First-principles data

| crystal | symmetry | system | method | remark | result | lab value |
|---|---|---|---|---|---|---|
| MgZnI2 | P63/mmc | - | HSE | - | theoretical E_g (direct) 2.868 eV | - |
| In2S3 | C2/m | +3% (001) biaxial strain | HSE | - | theoretical E_g (direct) 1.859 eV | unstrained In2S3 (β, I41/amd): smallest direct gap 2.0 eV (300 K, optical) |
| ordered MgBeS0.5Se1.5 | P3m1 | - | evGW@r²SCAN | - | theoretical E_g (direct) 5.032 eV | - |
| SrLi2S2 | P-3m1 | - | HSE | - | theoretical E_g (direct) 4.867 eV | - |
| Be3MgSe3Te | Pmm2 | - | HSE | - | theoretical E_g (direct) 2.927 eV | - |
| ThCdK2Te4 | P2/m | - | r²SCAN | - | theoretical E_g (direct) 1.549 eV | - |
| InKO2 | P63/mmc | - | DFT-LDA | - | theoretical E_g (direct) 2.485 eV | - |
| 2H-AlAgO2 | - | - | GGA-PBEsol | - | theoretical E_g (direct) 2.597 eV | - |
| ordered Ga0.5Al0.5N | P4/nmm | shear strain of +4.5% between the [110] and [001] directions | HSE | - | theoretical E_g (direct) 3.409 eV | - |
| SnSr2S3Se | Ama2 | - | HSE | - | theoretical E_g (direct) 3.376 eV | - |
| P2Se | P21/m | +1.5% (001) biaxial strain | r²SCAN+D3(BJ) | - | theoretical E_g (direct) 0.441 eV | - |
| ordered GeS0.5Te0.5 | R-3m | - | GW (G0W0@r²SCAN) | - | theoretical E_g (direct) 0.304 eV | - |
| GaIn2P3 | I-4m2 | pressurized to 4 GPa | SCAN | - | theoretical E_g (direct) 1.421 eV | - |
| ordered Hf0.5Zr0.5GeO4 | Cm | cell parameters taken from HfTiGe2O8 | HSE03 | - | theoretical E_g (direct) 5.759 eV | - |
| AlBNP | Pmc21 | +3% (100) biaxial strain | evGW0@r²SCAN | doubtful: the pseudopotential, basis or grid may have caused an error | theoretical E_g (direct) 2.070 eV | - |
| Sc2SiGeO7 | Cm | - | MN12-SX | - | theoretical E_g (direct) 6.685 eV | - |
| ordered Al0.5Ga0.5Sb0.25As0.75 | Pmm2 | -0.75% (001) biaxial strain | r²SCAN | - | theoretical E_g (direct) 1.032 eV | - |
| ZnBaOTe | Cmcm | - | DSH | - | theoretical E_g (direct) 2.923 eV | - |
| KLiSO4 | I-4 | cell parameters taken from LiAgSO4 | GGA-PBEsol | - | theoretical E_g (direct) 5.984 eV | - |
| CsHS | I4/m | - | SCAN0 | - | theoretical E_g (direct) 5.530 eV | - |
| HfO2 | P42/nmc | - | TASK | - | theoretical E_g (direct) 6.098 eV | HfO2 (phase not stated): smallest direct gap 5.9 eV |
| GaAlPSb | Pmc21 | - | HSE | - | theoretical E_g (direct) 0.929 eV; hole effective mass (harmonic mean over directions) 0.244 m_0; G_H 41.05 GPa; E_VRH 102.7 GPa; ν_VRH 0.251; empirically predicted hardness H_V 6.198 GPa | - |
| HfMg2O4 | C2/m | -2.25% biaxial strain in (100), no Poisson relaxation | DFT-LDA | - | theoretical E_g (direct) 3.910 eV | - |
| Al3GaIn2Sb6 | P-4m2 | - | r²SCAN+SOC | - | theoretical E_g (direct) 0.640 eV | - |
| SnMgF6 | R-3 | - | GW (G0W0@r²SCAN) | - | theoretical E_g (direct) 10.09 eV | - |
| GaAgSe2 | P-4m2 | - | HSE12 | - | theoretical E_g (direct) 1.264 eV | GaAgSe2 (I-42d): band gap 1.8 eV (powder, optical band gap) |
| MgLu2SiO6 | R-3 | - | RS-DDH | - | theoretical E_g (direct) 7.776 eV | - |
| tetragonal ZrO2 | - | shear strain of +1.5% between the [100] and [001] directions | vdW-DF2 | - | theoretical E_g (direct) 4.058 eV | ZrO2 (tetragonal, P42/nmc): smallest direct gap 5.87 eV (film, nanostructure, 5 nm layers in Al2O3 nanolaminate, Al2O3 absorption subtracted, optical transmission and reflection) |
| Cu2Se | Pn-3m | - | HSE | - | theoretical E_g (direct) 2.837 eV | Cu2Se (fluorite, Fm-3m): band gap 1.2 eV (300 K, direct, uncertain) |
| Lu2CrO6 | I-42m | - | GGA-PBEsol | - | theoretical E_g (direct) 2.406 eV | - |
| GaTlAg2SSe3 | P1 | - | HSE | - | theoretical E_g (direct) 0.817 eV; hole effective mass (harmonic mean over directions) 0.260 m_0 | - |
| C40 CrSi2 | P6222 | +1.5% strain applied along the [11-20] axis | HSE | - | theoretical E_g (direct) 1.579 eV; energy relative to the unstrained structure 3.258 meV/atom; uniaxial stress σ (positive in tension) 6.053 GPa | unstrained CrSi2 (P6222): smallest direct gap 0.67 eV (optical absorption) |